DFT results

With PBEsol, we obtain for In4SbSe3 (I4/mmm) (+1% biaxial strain in the (001) plane) an average DOS within approximately ±0.2 eV of the Fermi level of 0.361 states/eV per atom, an energy difference ΔE with respect to the unstrained lattice of 1.769 meV atom⁻¹ and a mean in-plane normal stress in the tension-positive convention of 1.178 GPa.
Calculations on CsClF2 (R-3m) with DD-r2SCANH yield a computed band gap E$_{g}$ of 8.9 eV.
Calculations on AsSe (Cmc21) (at 4.5 GPa) with PBEsol+D3 yield an average DOS within approximately ±0.4 eV of the Fermi level of 0.363 states/eV per atom.
With SevenNet-l3i5 (machine-learned potential), we obtain for triplatinum tetroxide (Pm$\bar{3}$n, cubic) (-1.5% uniaxial strain along [001], other dimensions held) an energy difference ΔE with respect to the unstrained lattice of 2.724 meV atom⁻¹ and a longitudinal stress in uniaxial tension (+) or compression (−) of -4.544 GPa.
Calculations on the Ru-Pt-Pd-Ni compound Ru$_{2}$PtPdNi$_{4}$ (Pmm2, orthorhombic) (+1% biaxial strain in the (010) plane) with PBEsol yield an average DOS within approximately ±0.2 eV of the Fermi level of 1.742 states/eV per atom, an energy difference ΔE with respect to the unstrained lattice of 2.220 meV atom⁻¹ and a mean in-plane normal stress in the tension-positive convention of 2.909 GPa.
Calculations on the Co-Pd compound Co$_{5}$Pd$_{4}$ (I4/mmm, tetragonal) with PET-OMat-S (machine-learned potential) yield a mean atomic volume of 13 Å3/atom.
With r²SCAN, we obtain for CuNbO$_{3}$ (copper niobium oxide) (P2$_{1}$/c, monoclinic) a median energy of optical excitations of 3.352 eV.
With HSE06, we obtain for CrCu2ZnN (P4/mmm) (-4.5% biaxial strain in the (001) plane) a magnetization M of 0.6 μB per atom.
Calculations on the Co-Pd-Ni compound Co$_{4}$PdNi (P$\bar{6}$m2, hexagonal) with MS-B86bl yield a mean atomic volume of 11 Å3/atom.
With PBEsol, we obtain for 2H-silver aluminium oxide (+2.25% shear strain between [0001] and [11-20]) a CBM effective mass of 0.49 m₀.
With PBEsol, we obtain for the Pt-Ag-Ni-Al compound PtAgNi$_{2}$Al$_{4}$ (Amm2, orthorhombic) a mean atomic volume of 13 Å3/atom.
Calculations on the Sr-In-Bi compound Sr$_{2}$InBi$_{5}$ (I4/mmm, tetragonal) (on the lattice of Ca2InBi5) with PBEsol yield an incompressibility of 55 GPa.
Calculations on SCOC (I4/mmm, tetragonal) with PBEsol+DMFT yield a largest persistent d-electron local moment in the paramagnet of 0.811 μ_B and a largest unscreened (instantaneous) d-shell local moment of 0.922 μ_B.
Calculations on AgBr$_{3}$ (silver bromide) (R$\bar{3}$m, rhombohedral) with HSE06 yield a computed smallest valence-to-conduction band gap at the same k-point of 1.253 eV.
Experiment gives Pt (Fm-3m) a volume of 15.09 Å³/atom (diffraction). With LAK, we obtain for platinum a mean atomic volume of 16 Å3/atom.
When unstrained Hf2Ga3 (Fdd2) is measured, the volume is 17.53 Å³/atom (diffraction). Calculations on Hf2Ga3 (Cmcm) (+0.75% uniaxial strain along [010]) with PET-OMat-S (machine-learned potential) yield a mean atomic volume of 18 Å3/atom.
Calculations on SiPd2 (I4/mmm) with LDA+SOC (remark: doubtful) yield an average v$_{F}$ of 7.602 10⁵ m/s.
Calculations on scandium oxyiodide (C2/m, monoclinic) (-2% biaxial strain in the (100) plane) with PET-MAD-S 1.6+D3(BJ) (machine-learned potential) yield a mean atomic volume of 21 Å3/atom.
Experimentally, unstrained SbSeI (SbSI type, Pnma) has a band gap of 1.61 eV. With HSE06@PBE, we obtain for SbSeI (Pnma) (+2.25% biaxial strain in the (001) plane) a computed band gap E$_{g}$ of 2.0 eV.
Calculations on BaTa$_{4}$O$_{6}$ (barium tantalum oxide) (P4/mmm, tetragonal) with r²SCAN yield an average DOS within approximately ±0.4 eV of the Fermi level of 0.182 states/eV per atom, a G$_{H}$ of 135.3 GPa, a modulus of elasticity (Hill average) of 336.9 GPa, a C$_{11}$ of 494.8 GPa, a C$_{12}$ of 107.5 GPa and a C$_{13}$ of 115.6 GPa.
With r2SCAN+D3(BJ), we obtain for Ca$_{2}$Al$_{2}$Se$_{5}$ (calcium aluminum selenide) (P$\bar{3}$m1, trigonal) an incompressibility of 37 GPa.
With WC, we obtain for the Ni-Ag-Cu-Sn compound Ni$_{3}$AgCu$_{2}$Sn$_{2}$ (R3m, rhombohedral) an average DOS within approximately ±0.2 eV of the Fermi level of 0.479 states/eV per atom.
Calculations on the Sc-Ag-Sn compound Sc$_{5}$Ag$_{4}$Sn (P4/mmm, tetragonal) with PBEsol yield an E$_{form}$ of -0.4 eV/atom.
With PBEsol+DMFT, we obtain for Ni2AgCu2In (P-6m2) a computed band gap E$_{g}$ of 0.0 eV.
Calculations on Pb$_{3}$ZrTi$_{2}$O$_{9}$ (lead zirconium titanium oxide) (Cmmm, orthorhombic) (at 6 GPa) with GW (G0W0@HSE06) yield a computed smallest valence-to-conduction band gap at the same k-point of 3.559 eV.
Calculations on the Zr-Pt-Au compound ZrPtAu$_{7}$ (Imm2, orthorhombic) with HSE06 yield an E$_{form}$ of -0.2 eV/atom.
Calculations on Fe$_{3}$PtSi$_{4}$ (iron platinum silicide) (R3, rhombohedral) with PBEsol yield a highest spin magnetic moment among all atomic sites of 0.720 μ_B.
With r2SCAN+rVV10, we obtain for a 2D sheet of S$_{2}$SeTeW$_{2}$ (remark: doubtful) a valence band maximum below the vacuum level of 5.7 eV.
Calculations on hexagonal HoFe3Cu2 (P6/mmm) with PBEsol yield a mean atomic volume of 14 Å3/atom.
Calculations on LiAgCuTaTe4 (P222) with DD-PBE0 yield a computed band gap E$_{g}$ of 1.8 eV.
With LDA, we obtain for Mg$_{2}$SSe$_{4}$Zn$_{3}$ (R3m, rhombohedral) a computed smallest valence-to-conduction band gap at the same k-point of 1.329 eV.
As measured, KTlO (C2/m) has a = 12.91, b = 3.625, c = 6.283 Å (on the paper's own axes). Calculations on KTlO (potassium thallium oxide) (C2/m, monoclinic) (-0.8% uniaxial strain along [100]) with HSE06 yield an a of 12.95 Å, a b of 3.646 Å, a length of lattice vector c of 6.326 Å, a mass density of 6.025 g/cm3, an average distance from each atom to its closest neighbor of 2.448 Å and a minimum distance from O to its nearest neighbors of 2.327 Å.